DFT results

Crystal  Symmetry  Case  Theory  Volume [Å³/atom]  experiment
SnWO5  Pm  +2.4% uniaxial strain along [100]  SevenNet-0 (machine-learned potential)  15  -
NaMnAs  P4/nmm  +2.4% biaxial strain in the (110) plane  MACE-MPA-0+D3(BJ) (machine-learned potential)  19  unstrained NaMnAs (P4/nmm): volume 20.87 Å³/atom (diffraction)
Ag6BSi2  P-62m  -  PBE  16  -
NiZnAl2  P21/m  -  PET-OMat-S (machine-learned potential)  14  -
TaNbN2  Pmm2  -  RPBE  11  -
Al2PSb  R3m  -1% biaxial strain in the (10-10) plane  PBEsol  24  -
Be3MnAu3Hg  R3  -1.5% biaxial strain in the (0001) plane  PBEsol  14  -
NbMo3N4  P2/m  -  PET-MAD-S 1.6 (machine-learned potential)  10  -
W3Pt  Pm-3m  -  MACE-MPA-0 (machine-learned potential)  16  -
NiHg4  Im-3m  at 6 GPa  PET-OMat-S (machine-learned potential)  22  -
RbZn2AsSe  I-4m2  -  MACE-MPA-0 (machine-learned potential)  30  -
InGa3O6  R3  -  PBEsol  10  -
InBeN  P21/c  -  PET-MAD-S 1.6 (machine-learned potential)  14  -
AlBN2  P3m1  -  PBE  8  -
Sn2P  I41/amd  +0.75% biaxial strain in the (001) plane  PBE  25  -
A-type scandia  -  -  SevenNet-l3i5+D3(BJ) (machine-learned potential)  11  Sc2O3 (Ia-3): volume 11.80 Å³/atom (diffraction)